DFT results

Within DFT-r2SCAN, Zn3PbS2Te2 in R3m (remark: without LO-TO splitting) is found to have a highest zone-center phonon of 297 cm⁻¹.

Bi4Se3O4 in Amm2 (-3.6% biaxial strain in the (010) plane, other dimensions held) was studied in DFT-PBEsol (remark: without LO-TO splitting), where its highest zone-center phonon equals 432 cm⁻¹.

Cu4P (copper phosphide) in I4/m was studied in MACE-MPA-0 (machine-learned potential) (remark: without LO-TO splitting), where its highest zone-center phonon equals 210 cm⁻¹.

Within DFT-r2SCAN, KCsSe6At2 in R3 (remark: without LO-TO splitting) is found to have a highest zone-center phonon of 269 cm⁻¹.

Within Stillinger-Weber (force field), Zn3SeTe2 in Pmm2 (remark: without LO-TO splitting) is found to have a highest zone-center phonon of 310 cm⁻¹.

rock-salt CaO in Fm-3m (+1.6% biaxial strain in the (111) plane, other dimensions held) was studied in DFT (LDA) (remark: without LO-TO splitting), where its highest zone-center phonon equals 269 cm⁻¹. Measurements on unstrained CaO (Fm-3m) find a highest zone-centre phonon of 295 cm⁻¹ (infrared dielectric response).

MgCd4O5 (magnesium cadmium oxide) in I-4 was studied in MACE-MPA-0 (machine-learned potential) (remark: without LO-TO splitting), where its highest zone-center phonon equals 476 cm⁻¹.

Ti8Hg intermetallic in I4/mmm was studied in PET-MAD-S 1.6 (machine-learned potential) (remark: without LO-TO splitting), where its highest zone-center phonon equals 232 cm⁻¹.

LiScSn2O6 in R3 (-1.2% uniaxial strain along [0001]) was studied in DFT-r2SCAN (remark: without LO-TO splitting), where its highest zone-center phonon equals 707 cm⁻¹.

MgTe in P42/mnm (at 1.5 GPa) was studied in DFT-r2SCAN (remark: without LO-TO splitting), where its highest zone-center phonon equals 286 cm⁻¹.

FePdCu2 intermetallic in P4mm (-1% uniaxial strain along [100]) was studied in MACE-MPA-0 (machine-learned potential) (remark: without LO-TO splitting), where its highest zone-center phonon equals 229 cm⁻¹.

Ba3Hf2PbO9 in P-3m1 was studied in DFT-PBEsol (remark: without LO-TO splitting), where its highest zone-center phonon equals 783 cm⁻¹.

Within CHGNet 0.3.0 (machine-learned potential), TaNbPt2Pd8 intermetallic in C2/m (+1.5% uniaxial strain along [100]) (remark: without LO-TO splitting) is found to have a highest zone-center phonon of 146 cm⁻¹.

Within r²SCAN+D3(BJ), LaHTeSe in Pm (remark: without LO-TO splitting) is found to have a highest zone-center phonon of 2345 cm⁻¹.

Within SevenNet-0 (machine-learned potential), Ca2AuCuP2 in P-6m2 (+1% biaxial strain in the (10-10) plane, other dimensions held) (remark: without LO-TO splitting) is found to have a highest zone-center phonon of 298 cm⁻¹.

Within MACE-MPA-0 (machine-learned potential), Nb5Ga intermetallic in P2/m (+1.5% uniaxial strain along [100], other dimensions held) (remark: without LO-TO splitting) is found to have a highest zone-center phonon of 219 cm⁻¹.

AgAlTe2 in I-42d (at 8 GPa) was studied in DFT-r2SCAN (remark: without LO-TO splitting), where its highest zone-center phonon equals 361 cm⁻¹.

Within rVV10, CdZnTe2 (cadmium zinc telluride) in P3m1 (remark: without LO-TO splitting) is found to have a highest zone-center phonon of 169 cm⁻¹.

BiCd2SbO6 in R-3 (on the lattice of Zn2BiSbO6) was studied in DFT-r2SCAN (remark: without LO-TO splitting), where its highest zone-center phonon equals 741 cm⁻¹.

Within DFT-HSE06, AcSCl in F-43m (remark: without LO-TO splitting) is found to have a highest zone-center phonon of 220 cm⁻¹.

Hf4ZrRh in P4/mmm was studied in DFT-PBEsol (remark: without LO-TO splitting), where its highest zone-center phonon equals 162 cm⁻¹.

LiSrTlCl6 (lithium strontium thallium chloride) in P312 was studied in MACE-MPA-0 (machine-learned potential) (remark: without LO-TO splitting), where its highest zone-center phonon equals 220 cm⁻¹.

Mg2C in Fm-3m (+1.5% biaxial strain in the (110) plane) was studied in DFT (LDA) (remark: without LO-TO splitting), where its highest zone-center phonon equals 423 cm⁻¹.

KRb3Pd2H4 (potassium rubidium palladium hydride) in Amm2 (-1.6% uniaxial strain along [010]) was studied in MACE-MPA-0 (machine-learned potential) (remark: without LO-TO splitting), where its highest zone-center phonon equals 1685 cm⁻¹.